Computed values

crystal; symmetry; theory; remark; result; experiment
tetragonal sodium borohydride; P42/nmc; r2SCAN+D4; in the model cell's axes, which needn't be the real crystal's; "C11 46.4 GPa; C12 8.3 GPa; C13 11.4 GPa; C33 50.3 GPa; C44 10.2 GPa; C66 10.4 GPa"; -
europium(II,III) sulfide; I-43d; r2SCANh; -; lattice constant a 8.583 Å; a = 8.534 Å (Th3P4 type)
C15 ZrZn2; -; PBE; -; formation energy from the elements -0.3 eV/atom; formation enthalpy -148 kJ/mol (298 K)
monoclinic indium niobate; -; BLYP; -; "C33 256 GPa; C44 63.5 GPa; C66 37.9 GPa"; -
LiCa3OsO6; R-3c; MS2; -; formation energy from the elements -2.3 eV/atom; -
crednerite (CuMnO2); -; PBE; -; formation energy from the elements -1.2 eV/atom; -
YNiSi3; Cmmm; vdW-DF2; -; "lattice constant a 4.037 Å; cell length b 21.297 Å; c-axis lattice parameter 4.080 Å"; a = 3.93, b = 21.021, c = 3.96 Å (single crystal, single-crystal X-ray diffraction, on the paper's own axes)
B1 ytterbium telluride; -; revTPSS; the same as without the splitting, since it is a metal in revTPSS; highest zone-centre mode frequency (LO/TO splitting included) 128 cm^-1; zone-centre LO phonon 145 cm⁻¹ (IR)
KYbSiS4; P21; optB88-vdW; -; calculated band-gap energy 0.0 eV; KYbSiS4 (monoclinic): band gap 2.34 eV (single crystal)
AlB2-type manganese diboride; P6/mmm; vdW-DF-cx; in its own antiferromagnetic order; magnetic moment 0.0 μB per atom; saturation moment per atom 0.0833 μB (AlB2 type, bulk magnetic measurements)
C15 LaRu2; Fd-3m; vdW-DF3-opt2; -; mean atomic volume 19 Å3/atom; volume 19.05 Å³/atom (diffraction)
KV4O10; Cmcm; BLYP; "it relaxed far from the starting structure; the same as without the splitting, since it is a metal in BLYP"; highest zone-centre mode frequency (LO/TO splitting included) 1023 cm^-1; -
brannerite-type magnesium metavanadate; -; vdW-DF3-opt2; -; "lattice constant a 9.319 Å; cell length b 3.465 Å; c-axis lattice parameter 6.723 Å; beta 113.02 degrees"; a = 9.296, b = 3.5, c = 6.741 Å (monoclinic brannerite-type, powder XRD, on the paper's own axes)
pyrochlore ytterbium titanate; -; B3LYP; -; magnetic moment 0.2 μB per atom; -
bismuth telluroiodide; P3m1; revPBE+D3; the highest polar mode's; zone-centre transverse optical phonon frequency 154 cm^-1; -
L12 Cu3Au; Pm-3m; vdW-DF2; -; "longitudinal wave velocity v_l 3.46 km/s; shear sound velocity 1.48 km/s; characteristic Debye temperature Θ 200 K"; Debye temperature 285 K (calorimetric, low-temperature limit)
fcc calcium; -; HSE06; -; magnetic moment 0.0 μB per atom; -
thallium bismuth telluride; R-3m; HSE06; -; formation energy from the elements -0.3 eV/atom; -
colquiriite lithium calcium aluminum fluoride; -; HSE06; -; calculated band-gap energy 10.1 eV; band gap 12.65 eV (single crystal, synchrotron VUV reflection and luminescence excitation spectra)
Fe2Ge3; P-4c2; r2SCAN+D4; -; site-resolved spin magnetic moment of Fe 1.81 μB; -
CsBi3Se5; Pnma; r2SCANh; -; "lattice constant a 22.937 Å; cell length b 4.174 Å; c-axis lattice parameter 12.478 Å"; a = 22.74, b = 4.171, c = 12.472 Å (293 K, diffraction, on the paper's own axes)
Co2FeGa; Fm-3m; HSE06+D3; -; magnetic moment 1.4 μB per atom; saturation moment per atom 1.29 μB
chalcopyrite AgGaSe2; I-42d; vdW-DF-cx; -; formation energy from the elements -0.4 eV/atom; formation enthalpy -239.4 kJ/mol (298 K, EMF)
CsDyCdSe3; Cmcm; PBE; 4f levels left out; calculated smallest direct band-gap energy E_g,dir 2.07 eV; band gap 2.57 eV (single crystal, (010) face)